Ca9Ag2Zn7 (P2/m, no. 10) / r²SCAN / ΔEf: -0.2 eV per atom
K2SnSe2 (Pnma, no. 62) / r²SCAN / ΔEf: -1.1 eV per atom
CsNb4Cl11 (Pmma, no. 51) / r2SCAN+rVV10 / ΔEf: -1.8 eV per atom
CdPd3O4 (Pm-3n, no. 223) / r²SCAN / ΔEf: -0.8 eV per atom
TlSe-type TlInS2 / r2SCAN+rVV10 / ΔEf: -0.7 eV per atom
Co2P (Fm-3m, no. 225) / r2SCAN+rVV10 / ΔEf: -0.5 eV per atom; vs observed: Co2P (Pnma): formation enthalpy -45 kcal/mol (298 K)
Ca7Co3O10 (P1, no. 1) / r2SCAN+U / ΔEf: -2.6 eV per atom
NaFeTcCl6 (C2, no. 5) / r2SCAN+U / ΔEf: -1.3 eV per atom
LiMn2VO6 (R3, no. 146) / r2SCAN+rVV10 / ΔEf: -2.3 eV per atom
Cs2AgF6 (Cmcm, no. 63) / GGA-PBEsol / ΔEf: -1.8 eV per atom
KAgTe2 (P4/mbm, no. 127) / HSEsol / ΔEf: -0.4 eV per atom
polar orthorhombic HfO2 (Pca21, no. 29) / PBE0 / ΔEf: -3.6 eV per atom; vs observed: HfO2 (P21/c): formation enthalpy -1145 kJ/mol (298 K, Barin thermochemical tables)
BaMnO(PO4) (C2/m) / r2SCAN+U / ΔEf: -2.7 eV per atom
Be2B2O5 (P21, no. 4) / r²SCAN / ΔEf: -2.7 eV per atom
Ba2ThAs2 (R-3m) / r2SCAN+rVV10 / ΔEf: -1.3 eV per atom
ZnTaO3F (Amm2) / r²SCAN / ΔEf: -2.7 eV per atom
MgMn3CoNi3 (P4mm) / r²SCAN / ΔEf: -0.2 eV per atom
Ca4LaSbTe4 (Cmmm) / r²SCAN / ΔEf: -1.8 eV per atom
KCo2F6 (Cm) / r2SCAN+U / ΔEf: -2.4 eV per atom
Mn2Ni2N (I4/mmm, no. 139) / GGA-PBE / ΔEf: -0.2 eV per atom
Re3S3I2Cl (P-1, no. 2) / GGA-PBE / ΔEf: -0.5 eV per atom
Ba4P2Te (I-42d, no. 122) / r2SCAN+rVV10 / ΔEf: -1.5 eV per atom
AgPbSF (Cmme, no. 67) / r2SCAN+rVV10 / ΔEf: -1.2 eV per atom
Ti2CuBe3 (R-3m, no. 166) / GGA-PBEsol / ΔEf: -0.2 eV per atom